TaV2O6 (P42nm) by PBE+U → unit cell dimension a 4.661 angstrom, c lattice constant 9.191 angstrom
trigonal TaSSe (No. 164), P-3m1 order with 25% unlike pairs by RPBE (remark: doubtful) → average DOS within approximately ±0.4 eV of the Fermi level 0.632 states/eV per atom
Ge5Si9 (Cm) by revTPSS → electron effective mass 0.25 m₀
rhombohedral ordered Al0.5In1.5O3 (No. 146), on the lattice of ScIn3O6 by DFT (LDA) → computed E_g 1.42 eV
high quartz (silicon(IV) oxide), +0.5% biaxial strain in the (0001) plane by DFT-PBEsol → energy difference ΔE with respect to the unstrained lattice 0.280 meV atom⁻¹, average in-plane stress (tensile positive) 0.722 GPa
LiNdNi6O8 (Pmm2) by PBE+U → formation energy -1.35 eV/atom
trigonal Mo3IrCuAl3 (No. 156), +1% biaxial strain in the (0001) plane by DFT-PBEsol → unit cell dimension a 4.287 angstrom, c lattice constant 7.866 angstrom, ρ 8.284 g/cm³, nearest-neighbor distance averaged over all atoms 2.575 angstrom, smallest first-neighbour distance of aluminum 2.482 angstrom, largest Al–ligand distance in the first coordination shell 3.154 angstrom
rhombohedral AgBiO2 (No. 166) by r²SCAN+D4 → cell volume per atom 18.2 Å^3/atom
InTe (I4/mcm), +3% biaxial strain in the (001) plane by DFT-PBEsol → unit cell dimension a 8.582 angstrom, c lattice constant 6.943 angstrom, ρ 6.297 g/cm³, nearest-neighbor distance averaged over all atoms 2.990 angstrom, smallest first-neighbour distance of tellurium 2.829 angstrom, largest Te–ligand distance in the first coordination shell 2.829 angstrom [experimental value: unstrained InTe (I4/mcm): density 6.29 g/cm³ (298 K); unstrained InTe (TlSe type, I4/mcm): a = 8.44, c = 7.13 Å]
chalcopyrite silver indium disulfide, -2% biaxial strain in the (110) plane by DFT-PBEsol → lowest zone-center optical phonon frequency (negative if imaginary) 28.16 cm⁻¹
W2MoS4Se2, nanosheet by HSE06@PBE → computed E_g 2.36 eV
Ta (Im-3m) by DFT-r2SCAN → average DOS within approximately ±0.2 eV of the Fermi level 1.256 states/eV per atom, ⟨v_F⟩ 6.175 10⁵ m/s
trigonal SrGaAl2Si (No. 164) by RPBE → average DOS within approximately ±0.2 eV of the Fermi level 0.305 states/eV per atom
hexagonal TaSiC2 (No. 186) by TPSS (remark: doubtful: it includes the strain energy of another functional's geometry) → formation energy 0.04 eV/atom
orthorhombic Ta3V (No. 65) by DFT-r2SCAN → cell volume per atom 17.1 Å^3/atom
distorted inverse spinel lithium copper vanadate, -4.5% biaxial strain in the (010) plane by DFT (LDA) (remark: doubtful: the cell isn't fully relaxed) → net spin moment 0.00 Bohr magnetons per atom [experimental value: unstrained LiCuVO4 (Imma): saturation moment per atom 0.1643 μB (single crystal, in a saturating field, along c, 1.3 K, pulsed-field magnetisation)]